Calculated properties

vdW-DF run on TiNbO4 in I-4m2, biaxially strained by +1.2% in the (001) plane finished: DOS near EF (about ±0.2 eV) = 0.578 states/eV per atom, spin polarization P close to the Fermi level = 71.16 %, largest single-site spin moment (m_max) = 0.462 Bohr magnetons, ΔE vs. the undeformed cell = 2.897 meV per atom, average in-plane stress (tensile positive) = 3.053 GPa
r²SCAN run on MgMnZnN3 in Cc, spins alternating (001) planes finished: calculated direct band gap = 0.268 eV
r²SCAN run on CaRuO3 in Cmcm finished: mass per unit volume = 5.644 g/cc, mean NN distance = 2.059 Å, a-axis length = 3.153 Å, b = 9.707 Å, cell parameter along the c axis = 7.274 Å, mean distance between the ruthenium site and the 6 closest atoms = 2.000 Å [experiment: a = 3.115, b = 9.827, c = 7.296 Å (powder XRD, on the paper's own axes)]
DFT-LDA run on SrCa6Sn in P4/mmm finished: average volume per atom = 34.1 Å³/atom
PBE+U run on Ti2N2O in I4/mmm (remark: doubtful) finished: harmonic average of the effective mass of holes over crystal directions = 0.537 mₑ
HSE06@PBE run on Ca2ZrSnO6 in I4/m finished: calculated direct band gap = 6.121 eV
HSE03 run on ScCu3Al2O6 in C2/m finished: calculated energy gap = 3.36 eV
PET-OMat-S (machine-learned potential) run on indium nitride in P6_3/mmc finished: heat of formation = 0.49 eV per atom [experiment: InN (P63mc): formation enthalpy = -4.8 kcal/mol (298 K)]
rev-vdW-DF2 run on SnSSe in P3m1, 10% unlike-species pairs, P3m1 ordering finished: average volume per atom = 24.6 Å³/atom
WC run on CoAg in P-6m2, uniaxially strained by -1% along [11-20] finished: net magnetic moment μ = 0.88 μ_B/atom
PBE+D3(BJ)-ATM run on rutile TiO2 in P42/mnm, -2.4% uniaxial strain along [001] finished: calculated energy gap = 1.92 eV [experiment: unstrained TiO2 (rutile, P42/mnm): band gap = 3.0 eV (bulk)]
MACE-MPA-0 (machine-learned potential) run on Li8RhO6 in P63cm (remark: without LO-TO splitting) finished: highest phonon wavenumber at q = 0 (without LO–TO splitting) = 598 cm-1
PBEsol+D3(BJ) run on In4PAs2Sb in Amm2 finished: heat of formation = -0.08 eV per atom
HSE run on CuAu-ordered Ga2PAs in P-4m2 finished: calculated energy gap = 1.72 eV [experiment: GaP0.5As0.5 (alloy, F-43m): band gap = 2.05 eV]
GGA-PBEsol run on MnVAsP in P3m1, at 1.5 GPa finished: net magnetic moment μ = 0.38 μ_B/atom
GGA-PBE run on niobium ditelluride, sheet finished: DOS near EF (about ±0.2 eV) = 1.047 states/eV per atom, mean in-plane stiffness (2D Young's modulus) = 53.74 N/m